N12 gives Hg-site Bi (Bi_Hg) in tetragonal GaHg2AgSe4 in I-42m, No. 121 (sublattice concentration 1/8) (remark: doubtful) an energy of substitution of 0.70 eV.
HSE06 gives neutral Cu in an interstitial position (Cu_i) in rhombohedral Y2CS in R-3m, No. 166 (28-atom supercell, elemental reference states) (remark: doubtful: it includes the strain energy of another functional's geometry) an energy of formation of 2.16 eV.
r2SCAN gives neutral antisite Ag on the Ge sublattice (Ag_Ge) in orthorhombic PbAg2GeS4 in Ama2, No. 40 (32-atom supercell, elemental reference states) an energy of formation of 3.41 eV.
B3PW91 gives cubic GaAgFr2F6 in Fm-3m, No. 225 a calculated largest spacing between adjacent energy levels near the Fermi level of 4.968 eV and a calculated gap between the highest occupied and lowest unoccupied levels of 4.968 eV.
PET-OMat-S (machine-learned potential) predicts that orthorhombic HgAg2SiS4 in Pmn21, No. 31 has a Debye temperature derived from elastic moduli of 213.4 K.
HSE06 predicts that N-site S (S_N) in hexagonal ordered Sc1.5Al0.5N in P63/mmc, No. 194 (sublattice concentration 1/16) has a density of states N(E) averaged over approximately EF ± 0.4 eV of 0.257 states/eV per atom.
PBEsol predicts that a neutral As vacancy defect (Vac_As) (site 1 of 5) in triclinic Ga2In4As5Sb in P1, No. 1 (24-atom supercell) has a calculated gap between the highest occupied and lowest unoccupied levels of 0.000 eV.
optB88-vdW gives CoSnPb in P4/mbm a density of states N(E) averaged over approximately EF ± 0.4 eV of 0.775 states/eV per atom.
PBEsol gives the (10-10) facet of hexagonal InAuSc in P-62m, No. 189 (thickness t = 4.4 Å) a surface energy γ of 1.32 J/m².
PBEsol predicts that Se substituting for Cl (site 2 of 2) in SrTl2SnCl6 in R3 (1 in 18) has a total spin magnetic moment of the cell of 1 Bohr magnetons and a largest atomic spin magnetic moment of 0.237 Bohr magnetons.
r2SCAN predicts that a (111) film of Ni6Pd2N (ca. 8 Å thick, in the ordered crystal's own setting, outermost Ni sites occupied by Cu) (remark: doubtful) has an electron work function of 4.94 eV.
r2SCAN predicts that orthorhombic ordered TaSi0.5Ge1.5 in Amm2, No. 38 has a volume of 15.7 Å3/atom.
HSE03 predicts that monoclinic CrAgP2S6 in P2/c, No. 13 (remark: not the ground state; doubtful) has a directional harmonic mean hole mass ⟨1/mh*⟩⁻¹ of 1.694 m_e.
WC gives the (11-20) facet of trigonal B3P2As in P3m1, No. 156 (thickness t = 8.1 Å) a conduction band minimum below the vacuum level of 4.85 eV.
HSE06 predicts that Pd-site Pt (Pt_Pd) in a sheet of SnPdSe4 (sublattice concentration 1/6) has a calculated largest spacing between adjacent energy levels near the Fermi level of 1.199 eV and a calculated gap between the highest occupied and lowest unoccupied levels of 1.199 eV.
HSE06 gives a neutral Mg vacancy defect (Vac_Mg) (next to 2 La, 10 Mg and 2 Sc) in tetragonal ScLaMg6 in P4/mmm, No. 123 (32-atom supercell, elemental reference states) (remark: doubtful: it includes the strain energy of another functional's geometry) an energy of formation of 1.07 eV.
MEAM (force field) gives tetragonal Pt7V in I4/mmm, No. 139 a frequency of the lowest Γ-point optical mode (negative values denote imaginary frequencies) of 87.30 cm-1.
r2SCAN+SOC gives Os-site Ru (Ru_Os) in CsCl-type OsSi (sublattice concentration 1/16) an energy of substitution of -0.65 eV.
r2SCAN gives tetragonal Pd4Ti in I4/m, No. 87 a cell length a of 6.226 Å, a c of 3.846 Å, a crystal density of 10.55 g cm⁻³, an avg. NN distance rNN of 2.737 Å and a smallest interatomic separation of 2.737 Å.
SOGGA11 gives monoclinic Mo2S3 in P21/m, No. 11 a volume of 16.0 Å3/atom. Experiment gives Mo2S3 (P21/m) a volume of 16.48 Å³/atom (diffraction).
PBEsol predicts that Co substituting for Pd (next to 7 Ge and 1 Pd) in Pd3Ge4 in R-3m (1 in 12) has an energy of substitution of 0.22 eV.
PBEsol predicts that tetragonal TaTiSb in I4/mmm, No. 139 has a frequency of the lowest Γ-point optical mode (negative values denote imaginary frequencies) of 95.57 cm-1.
HSE06 gives tetragonal ordered Sr0.5Ca0.5Se2 in P4/nbm, No. 125 a calculated electronic band gap of 1.42 eV.
HSE06 gives monoclinic MoZr2HfC4 in C2/m, No. 12 a density of states N(E) averaged over approximately EF ± 0.2 eV of 0.280 states/eV per atom.